Formula, Symmetry, Case, Theory, Remark, Result, lab value
GaAlP2N4, Pmm2, -, PBE+D3(BJ), -, volume 11.0 Å³/atom, -
cubic RuO4, -, pressure: 2 GPa, r²SCAN+D3(BJ), -, electron effective mass 2.04 m_e, -
Co2PBr, P3m1, -, rev-vdW-DF2, -, mean Fermi velocity 2.493 10⁵ m/s; largest spin moment on one atom 1.456 μB, -
ordered InP0.5As0.5, P3m1, -, HSE06+D3(BJ), -, theoretical smallest direct gap 0.908 eV, -
Sn3Si5, Cm, on the lattice of Ge3Si5, LDA, -, theoretical band gap 0.00 eV, -
GaLu3O6, R3, -, r2SCAN, -, density 9.107 g/cm³; mean distance to the nearest neighbour 2.076 Å; lattice constant a 5.494 Å; lattice constant c 14.45 Å; mean distance from the Lu site to its 6 nearest neighbours 2.240 Å, -
1T-HfSe2, P-3m1, -1.5% biaxial strain in the (0001) plane, LDA, -, "energy relative to the unstrained cell 5.328 meV/atom; mean in-plane stress, positive in tension -2.050 GPa", -
Pt3Cd7, Im-3m, -, PW91, doubtful: it includes the strain energy of another functional's geometry, formation energy -0.21 eV/atom, -
MgMn5S3Se3, P3m1, -, PBE, -, magnetic moment 2.08 μB/atom, -
InAl2As3, I-4m2, -, HSE06, -, theoretical smallest direct gap 1.828 eV, -
GeSb2Se4, I-4m2, -, r2SCAN, -, volume 26.1 Å³/atom, -
Re3B, Cmcm, uniaxially strained by -1% along [100], PBE, -, volume 12.5 Å³/atom, unstrained Re3B (Cmcm): volume 12.21 Å³/atom (diffraction)